DFT results

- cubic ZrSiO4 [F-43m, no. 216]: rigid-ion Morse (force field) cell volume per atom 24.4 Å³ per atom; vs measured: ZrSiO4 (I41/amd): volume 10.97 Å³/atom (diffraction)